DFT results

## WC-type NbN
r²SCAN results
mean atomic volume: 10.9 Å³/atom
measured: volume 10.44 Å³/atom (diffraction)

## Ti2TaC2 (C2/c)
r²SCAN results
mean atomic volume: 12.5 Å³/atom

## RhIr (R-3m)
r²SCAN results
mean atomic volume: 13.9 Å³/atom

## quaternary Heusler MnCoNiSn
r²SCAN results
mean atomic volume: 13.8 Å³/atom

## B1 ZnO
r2SCAN+rVV10 results
mean atomic volume: 9.6 Å³/atom
measured: ZnO (P63mc): volume 11.90 Å³/atom (293 K, diffraction)

## trirutile Ta₂VO₆
r²SCAN results
mean atomic volume: 11.5 Å³/atom
measured: volume 11.05 Å³/atom (diffraction)

## LaTiN₂ (Pmmn)
r²SCAN results
mean atomic volume: 14.0 Å³/atom

## Hf₂NiAl₃ (R-3m)
r²SCAN results
mean atomic volume: 16.1 Å³/atom

## NdAu₂Al₂ (P4/nmm)
r²SCAN results
mean atomic volume: 20.2 Å³/atom

## LiSr2Ni16 (R3m)
r²SCAN results
mean atomic volume: 12.9 Å³/atom

## ordered In₀.₅Al₀.₅N (Pna2₁)
r²SCAN results
mean atomic volume: 12.7 Å³/atom

## TiTc (Pm-3m)
r²SCAN results
mean atomic volume: 14.8 Å³/atom
measured: volume 15.04 Å³/atom (diffraction)

## YSc₃O₆ (Ia-3)
r²SCAN results
mean atomic volume: 12.6 Å³/atom

## ordered ZnSe₀.₂₅S₀.₇₅ (I-42m)
r²SCAN results
mean atomic volume: 20.3 Å³/atom

## Y₂Zn₂Te (P-6m2)
r²SCAN results
mean atomic volume: 24.4 Å³/atom

## Ba₂Ti₆O₁₁N₂ (Cm)
r²SCAN results
mean atomic volume: 12.8 Å³/atom

## HoPd₅Al₂ (I4/mmm)
r²SCAN results
mean atomic volume: 15.6 Å³/atom

## Zr3TaC4 (Pm-3m)
r²SCAN results
mean atomic volume: 12.5 Å³/atom

## Ba₂TaO₄ (I4/mmm)
r²SCAN results
mean atomic volume: 16.0 Å³/atom

## Sc₆Fe₂Pb (Immm)
r²SCAN results
mean atomic volume: 21.3 Å³/atom

## PrFe₄B₄ (P4₂/n)
r²SCAN results
mean atomic volume: 11.0 Å³/atom

## Hf₂TcIn (Fm-3m)
r²SCAN results
mean atomic volume: 19.2 Å³/atom

## V3Sn (Cmcm)
r²SCAN results
mean atomic volume: 15.7 Å³/atom
measured: V3Sn (Pm-3n): volume 15.35 Å³/atom (diffraction)

## Y₅ZrN₆ (C2/m)
r²SCAN results
mean atomic volume: 14.1 Å³/atom